chalcopyrite copper aluminum diselenide (I-42d), on the r2SCAN structure
functional: r2SCANh
calculated band gap: 2.20 eV
measured: band gap = 2.6 eV

Rb2Zn3(SeO3)4 (P21/c)
functional: PBE0
calculated band gap: 6.43 eV

monoclinic NbSe3 (niobium triselenide) (P21/m)
functional: BEEF-vdW
volume: 23.4 Å³ per atom
measured: volume = 21.30 Å³/atom (diffraction)

cubic double perovskite barium zinc tungstate
functional: DFT-LDA
remark: of the electrons alone, at long wavelengths
refractive index: 2.24
birefringence: 0.000

filled skutterudite PrRu4P12
functional: r2SCAN0
lattice constant a: 8.016 Å
measured: a = 8.042 Å (filled skutterudite)

orthorhombic LuNiSi3 (Cmmm)
functional: HSE06+D3
volume: 15.0 Å³ per atom

alpha-BeH2 (Ibam)
functional: PBE0
calculated band gap: 7.40 eV

tetragonal LaNiO2 (P4/mmm)
functional: DFT-LDA
remark: in its own antiferromagnetic order
magnetic moment: 0.00 μB per atom

C15b ZrNi5
functional: DFT (PBEsol)
formation energy: -0.34 eV per atom
measured: formation enthalpy = -210 kJ/mol, or -0.362 eV per atom

tetragonal LuAu2 (I4/mmm)
functional: revPBE+D3
lattice constant a: 3.605 Å
lattice constant c: 8.879 Å
measured: a = 3.623, c = 8.875 Å (MoSi2 type)

monoclinic BaGa4Se7 (BGSe) (Pc)
functional: r2SCANh
formation energy: -1.08 eV per atom

griceite (lithium fluoride)
functional: BLYP
remark: without LO-TO splitting
highest zone-center phonon: 245 cm⁻¹
measured: highest zone-centre phonon = 305.2 cm⁻¹

trirutile cobalt tantalate
functional: r2SCAN+D3
lattice constant a: 4.745 Å
lattice constant c: 9.177 Å
measured: a = 4.73, c = 9.16 Å (trirutile)

vacancy-ordered double perovskite cesium tellurium bromide
functional: PBE0
formation energy: -1.17 eV per atom

monoclinic KPb2Cl5 (potassium lead chloride) (P21/c)
functional: r2SCANh
remark: it relaxed far from the starting structure
elastic constant C33: 40.4 GPa
elastic constant C44: 12.7 GPa
elastic constant C66: 15.2 GPa

eitelite Na2Mg(CO3)2
functional: revTPSS
volume: 10.6 Å³ per atom
measured: volume = 10.54 Å³/atom (diffraction)

marcasite-type osmium diphosphide, on the r2SCAN structure
functional: LC-ωPBE
calculated band gap: 5.64 eV
measured: optical gap = 1.2 eV (ceramic, 298 K, approximate, sintered sample, diffuse reflectance)

rock-salt SrSe (Fm-3m), on the r2SCAN+rVV10 structure
functional: r2SCAN+rVV10 with independent particles and HSE06's gap, at 589 nm
refractive index: 2.27
birefringence: 0.000
measured: refractive index = 2.22 (at 589 nm)

CsCl-type cesium bromide
functional: AM05
longitudinal speed of sound: 2.21 km/s
transverse speed of sound: 1.26 km/s
Debye temperature: 119 K
measured: longitudinal speed of sound = 2.464 km/s (CsCl structure, polycrystal, derived from elastic constants and density, VRH average), transverse speed of sound = 1.408 km/s (CsCl type, single crystal, 298 K, Hill average of single-crystal constants, ultrasonic pulse), Debye temperature = 119 K

hexagonal Ti3GeC2 (P63/mmc)
functional: optB88-vdW
volume: 12.3 Å³ per atom

TiOCl (Pmmn)
functional: rVV10
spin moment of Ti: 0.00 μB

MnP-type cobalt monophosphide
functional: r2SCAN meta-GGA
volume: 11.3 Å³ per atom
measured: volume = 11.66 Å³/atom (diffraction)

NaAlGe (P4/nmm)
functional: HSE06+D3
volume: 19.9 Å³ per atom
measured: volume = 21.46 Å³/atom (diffraction)

rock salt manganese(II) oxide
functional: r2SCAN meta-GGA
lattice constant a: 4.415 Å
measured: a = 4.445 Å (rock-salt, listed as Mn1-xO)